1. TiVO4 [I41md], +2.25% biaxial strain in the (001) plane: MACE-MPA-0 (machine-learned potential) cell volume per atom 10.8 Å3/atom
2. lithium metaaluminate [R-3m]: PBEsol (remark: without LO-TO splitting) highest optical phonon frequency at Γ 842 cm^-1
3. LaZn [Pm-3m]: MACE-MPA-0 (machine-learned potential) cell volume per atom 26.6 Å3/atom [experimental value: volume = 26.37 Å³/atom (diffraction)]
4. nickel aluminum oxide spinel, uniaxial [110] strain of +1.5%, laterally clamped: PBEsol maximum atom-resolved spin moment 1.563 μ_B, energy relative to the unstrained structure 1.780 meV atom⁻¹, uniaxial stress (tension positive) 4.432 GPa
5. Ni6CdAlC2 [P4/mmm]: PW91 N(E) within ~0.2 eV of EF 0.552 states/eV per atom
6. Ga3N2As [Imm2]: PBE cell volume per atom 15.0 Å3/atom
7. ordered PbGe0.5Si2.5 [Cmm2]: PBE cell volume per atom 25.4 Å3/atom
8. sodium thioantimonate [I-43m], shear strain of +6.75% between the [001] and [110] directions: HSE06@PBE theoretical minimum direct band gap 2.956 eV
9. ordered GaTe0.5Se0.5 [P3m1], under an applied pressure of 2 GPa: PBE+D3(BJ) cell volume per atom 25.7 Å3/atom
10. Al4Se3S [P3m1], +0.8% biaxial strain in the (0001) plane: PBE+D3(BJ) energy relative to the unstrained structure 1.043 meV atom⁻¹, average in-plane normal stress (+ tensile, − compressive) 0.919 GPa
11. tungsten monoxide [Pm-3m]: r²SCAN+rVV10 cell volume per atom 11.5 Å3/atom
12. HfTi2VO8 [Cmmm]: PBE maximum atom-resolved spin moment 0.837 μ_B
13. Sc3In3GaN7 [R3m], +0.75% equibiaxial strain in (0001): SCAN directional harmonic mean hole mass ⟨1/mh*⟩⁻¹ 0.486 mₑ
14. HfWO5 [Pm], shear strain of +3.6% between the [010] and [001] directions: PET-MAD-S 1.6 (machine-learned potential) energy relative to the unstrained structure 1.578 meV atom⁻¹, τ 1.616 GPa
15. PtV2P2Br2 [C2/m]: PBE min. V–1NN distance 2.303 Å, longest V bond length in the first coordination shell 2.374 Å
16. ordered Mg0.5Zn0.5O [Pmn21], +1.6% equibiaxial strain in (001): PET-OMat-S (machine-learned potential) energy relative to the unstrained structure 3.903 meV atom⁻¹, average in-plane normal stress (+ tensile, − compressive) 3.028 GPa